Calculations on rhombohedral Ra1 S1 Sr1 Te1 [R3m] with PBEsol+SOC yield a theoretical band gap of 1.42 eV. With HSE06, we obtain for monoclinic Ga1 La1 [P2_1/m] a theoretical band gap of 0.00 eV. With MACE-MPA-0 (machine-learned potential), we obtain for tetragonal Ni2 Ru1 V1 [P4/mmm] a wavenumber of the lowest-lying optical phonon at the Brillouin zone centre (negative if imaginary) of 141.1 cm⁻¹. Calculations on TlMgGaI2Br4 [C2] with TASK yield a me* of 1.11 m_0. Calculations on monoclinic I2 Pd1 Te1 [P2_1/m] with r2SCAN+D3(BJ) yield a lattice parameter a of 7.008 Å, a cell parameter along the b axis of 4.026 Å, a cell parameter along the c axis of 9.347 Å, a calculated density of 6.575 g/cm³, an avg. NN distance rNN of 2.787 Å and a lattice parameter β (conventional cell) of 110.9 deg. With HISS, we obtain for orthorhombic Co1 Ge1 Ni1 Si1 [Pmc2_1] a volume per atom of 12.0 Å^3/atom. With LDA, we obtain for rhombohedral Al1 H6 Mn1 [R-3] a total magnetic moment per atom of 0.26 μB per atom. With HSE06, we obtain for trigonal Al3 Ru2 [P-3m1] a heat of formation of -0.56 eV per atom. Calculations on NiAs-type scandium monotelluride [P6_3/mmc] (under uniaxial strain of -1.5% in the [11-20] direction) with PET-MAD-S 1.6 (machine-learned potential) yield a strain-induced change in total energy of 1.047 meV/atom and an applied uniaxial stress (σ > 0 for tension) of -0.878 GPa. With r2SCAN, we obtain for CdO [I4/m] (+3.6% uniaxial strain along [100], other dimensions held) a strain-induced change in total energy of 8.832 meV/atom and an applied uniaxial stress (σ > 0 for tension) of 4.078 GPa. Calculations on tetragonal Mg1 Se2 Te3 Zn4 [I-4m2] (under uniaxial strain of +1.2% in the [001] direction) with r2SCAN yield a volume per atom of 27.0 Å^3/atom. With PBEsol, we obtain for chalcopyrite AgAlS2 [I-42d] (at 0.5 GPa) a volume per atom of 20.5 Å^3/atom. When AgAlS2 (I-42d) at ambient pressure is measured, the volume is 20.80 Å³/atom (diffraction). With PBEsol, we obtain for tetragonal Mo1 Sb1 Zn1 [I4mm] a ρ0λ averaged over transport directions of 13.36 10⁻¹⁶ Ω m², a ρλ figure of merit for basal-plane transport of 11.72 10⁻¹⁶ Ω m², a product of resistivity and electron mean free path along the c direction of 18.56 10⁻¹⁶ Ω m², a Poisson's ratio νH in the Hill approximation of 0.258, a longitudinal sound speed in the polycrystalline material of 5.312 km s⁻¹ and a transverse acoustic velocity vT in polycrystalline form of 3.035 km s⁻¹. With LDA, we obtain for tetragonal Al1 Au1 Se2 [P4_2/m] a bulk modulus K of 21 GPa. With LDA, we obtain for La2Y2PSbBi2 [P2/m] a theoretical band gap of 0.00 eV. With LDA, we obtain for orthorhombic MoB2 (molybdenum diboride) [Pmmn] an electronic density of states near the Fermi level (within about 0.2 eV) of 0.191 states/eV per atom.